First-principles data

We ran DFT-r2SCAN on RbCoF3 in Pm-3m and found that its binding energy per atom relative to free atoms is 4.23 eV atom⁻¹. Experiment gives NaCeP2Se6 (P21/c) a volume of 25.52 Å³/atom (293 K, diffraction). We ran PBE+D3 on NaCeP2Se6 in P2_1/c, monoclinic and found that its cell volume per atom is 24.5 Å³ per atom.